We ran r²SCAN+rVV10 on CaAuScTe₃ in P2₁/m and found that its energy above hull is 40 meV/atom, its cohesive energy is 4.18 eV/atom, its density is 6.74 g/cm³ and its formation energy with spin-orbit coupling is -1.208 eV/atom. When CuS₂ in Pnnm is calculated with r²SCAN, the shear modulus is 34.8 GPa, the Young's modulus is 92.0 GPa, the Poisson ratio is 0.32, the density is 4.32 g/cm³, the hydrostatic bulk modulus is 85.7 GPa and the universal anisotropy index is 0.74. In experiments on CuS2 (Pa-3), the bulk modulus is 99 GPa (powder, synchrotron X-ray diffraction in a diamond anvil cell to 29.6 GPa). In experiments on CuS2 (pyrite type, Pa-3), the density is 4.24 g/cm³. When Ca₆MgIn₃ in P2₁/m is calculated with r²SCAN, the mean Bader basin volume (Ca) is 17.8 Å³, the mean Bader basin volume (Mg) is 49.0 Å³ and the mean Bader basin volume (In) is 50.1 Å³. When Zr3Fe5Co3Al in R3m is calculated with r²SCAN, the nearest neighbours (Fe–Co) is 2.41 Å, the nearest neighbours (Fe–Fe) is 2.46 Å, the nearest neighbours (Co–Al) is 2.82 Å, the nearest neighbours (Zr–Fe) is 2.82 Å and the nearest neighbours (Zr–Co) is 2.88 Å. We ran r²SCAN+rVV10 shifted to the HSE06 gap on C₂₂H₃₀N₄O₁₂Zn₃ in P1̄ and found that its refractive index at long wavelengths is 1.71, its electronic permittivity is 2.93, its refractive index at 589 nm is 1.79, its birefringence at long wavelengths is 0.350, its birefringence at 589 nm is 0.513 and its onset of direct absorption at 1 per μm is 3.24 eV. When ErCo₃B₂ in P6/mmm is calculated with r²SCAN, the reflectance (450 nm) is 47 %, the reflectance (550 nm) is 50 %, the reflectance (633 nm) is 56 % and the reflectance (650 nm) is 57 %. When C₁₄H₁₀Cl₄FeO₂S₇ in P1̄ is calculated with r²SCAN+rVV10, the formation energy is -0.16 eV per atom. We ran r²SCAN+rVV10 on SrCuPS₄ in I4̄ and found that its shear modulus is 12.4 GPa, its Young's modulus is 33.3 GPa, its Poisson ratio is 0.34, its density is 3.07 g/cm³, its hydrostatic bulk modulus is 33.1 GPa and its universal anisotropy index is 1.3. We ran r²SCAN+rVV10 on C₁₀H₁₁BrO₂ in P2₁ and found that its mean Bader basin volume (C) is 8.9 Å³, its mean Bader basin volume (H) is 6.4 Å³, its mean Bader basin volume (O) is 15.4 Å³ and its mean Bader basin volume (Br) is 34.6 Å³. We ran r²SCAN on TiVFe₂ in Fm3̄m and found that its mean Bader charge (Ti) is 1.23 e, its mean Bader charge (V) is 0.75 e and its mean Bader charge (Fe) is -0.99 e. When Ti₂FeNiSb₂ in R3m is calculated with r²SCAN, the mean Bader charge (Ti) is 1.35 e, the mean Bader charge (Fe) is -0.85 e, the mean Bader charge (Ni) is -0.90 e and the mean Bader charge (Sb) is -0.48 e. We ran r²SCAN shifted to the HSE06 gap on BaPdV2O8 in P-3 and found that its refractive index at long wavelengths is 2.22, its electronic permittivity is 4.95, its refractive index at 589 nm is 2.34, its birefringence at long wavelengths is 0.022, its birefringence at 589 nm is 0.056 and its Abbe number is 13. When K3Na3CuBr8 in C2/m is calculated with r²SCAN+U+rVV10, the nearest neighbours (Cu–Br) is 2.48 Å, the nearest neighbours (Na–Br) is 2.92 Å and the nearest neighbours (K–Br) is 3.18 Å. When Ta₄Mn₅Al in P4/mmm is calculated with r²SCAN, the mean Bader charge (Ta) is 0.66 e, the mean Bader charge (Mn) is -0.60 e and the mean Bader charge (Al) is 0.35 e. When C7H10AgN3O3 in P-1 is calculated with r²SCAN+rVV10, the nearest neighbours (N–H) is 1.02 Å, the nearest neighbours (C–H) is 1.08 Å, the nearest neighbours (O–N) is 1.25 Å, the nearest neighbours (C–N) is 1.34 Å and the nearest neighbours (Ag–N) is 2.18 Å. We ran r²SCAN on SrAu4Al8Si in I4/mmm and found that its reflectance (450 nm) is 43 %, its reflectance (550 nm) is 35 %, its reflectance (633 nm) is 37 % and its reflectance (650 nm) is 41 %. We ran r²SCAN on Hf₂TiAgN in P4/mmm and found that its wavelength (dip in reflectance) is 480 nm and its reflectance (dip in reflectance) is 47 %. We ran r²SCAN on Na2SrMg(PO4)2 in C2/c and found that its quadrupole coupling size (Sr) is 27.2 MHz, its highest NQR line (Sr) is 4.33 MHz, its field gradient Vzz (Mg) is 0.48 ×10²¹ V/m², its field gradient's asymmetry (Mg) is 0.66, its quadrupole coupling size (Mg) is 2.32 MHz and its highest NQR line (Mg) is 0.649 MHz. When MgNbFe4 in F-43m is calculated with r²SCAN, the shear modulus is 88.0 GPa, the Young's modulus is 219 GPa, the Poisson ratio is 0.25, the density is 6.98 g/cm³, the hydrostatic bulk modulus is 144 GPa and the universal anisotropy index is 0.17. We ran r²SCAN+rVV10 on the 119Sn Mössbauer spectrum of SrSnTe₂ in P2₁/c and found that its isomer shift against CaSnO3 or SnO2 (Sn) is 3.48 mm/s, its quadrupole splitting (Sn) is 0.21 mm/s, its field gradient Vzz (Sn) is -2.41 ×10²¹ V/m² and its field gradient's asymmetry (Sn) is 0.63. We ran r²SCAN on Ca₂Co₂GeC in Immm and found that its field gradient Vzz (C) is -3.99 ×10²¹ V/m² and its field gradient's asymmetry (C) is 0.01. We ran r²SCAN on V3Fe2Pt3 in Immm and found that its shear modulus is 80.8 GPa, its Young's modulus is 212 GPa, its Poisson ratio is 0.31, its density is 12.7 g/cm³, its hydrostatic bulk modulus is 187 GPa and its universal anisotropy index is 1.9. We ran r²SCAN on Y₂NiPdC in P4/mmm and found that its states at the Fermi level per eV per atom of its element (Y 4d) is 0.45, its states at the Fermi level per eV per atom of its element (Ni 3d) is 0.62, its states at the Fermi level per eV per atom of its element (Pd 4d) is 0.12 and its states at the Fermi level per eV per atom of its element (C 2p) is 0.28. We ran r²SCAN on SrCu2BSe4 in I-42m and found that its electrons per atom (filled shells, Cu 3d) is 9.7, its band centre from the Fermi level (filled shells, Cu 3d) is -2.23 eV, its electrons per atom (filled shells, B 2p) is 2.3, its electrons per atom (filled shells, Se 4p) is 4.7 and its band centre from the Fermi level (filled shells, Se 4p) is -3.18 eV. We ran r²SCAN+U+rVV10 on Fr₂MnBr₄ in P2₁/m and found that its magnetic moment is 0.00 μB per atom. We ran r²SCAN on Na2Mn2S3 in C2/c and found that its elastic constant (C44) is 19.9 GPa, its elastic constant (C55) is 17.3 GPa, its elastic constant (C66) is 22.4 GPa, its elastic constant (C15) is -0.7 GPa, its elastic constant (C25) is -5.1 GPa and its elastic constant (C35) is 2.3 GPa. We ran r²SCAN+rVV10 on La2AgSb in P4/mmm and found that its resistivity times mean free path along worst axis is 24.0 ×10⁻¹⁶ Ω m² and its spin polarisation of current is -12 %. When Zr4Co3Ru in Pmmm is calculated with r²SCAN, the magnetisation is 0.27 T and the spin polarisation at Fermi level is 58 %. We ran r²SCAN on YScPdAg in F4̄3m and found that its absorption of a small sphere in water (400 to 700 nm) is 33 μm²/μm³ and its absorption of a small sphere in water (700 to 1350 nm) is 8.5 μm²/μm³. We ran r²SCAN on Sc₄HfZn₅ in P4/mmm and found that its colour CIELAB (L*) is 77, its colour CIELAB (a*) is -1, its colour CIELAB (b*) is 4 and its colour CIELAB (C*) is 4. We ran r²SCAN+U on CaNiO₃ in R3̄c and found that its formation energy is -1.74 eV per atom. We ran r²SCAN on Sc₂ZrCo₄Ge₄ in Immm and found that its largest spin moment within a sphere is 1.32 μB and its best other order less best altermagnet is -86 meV per magnetic atom.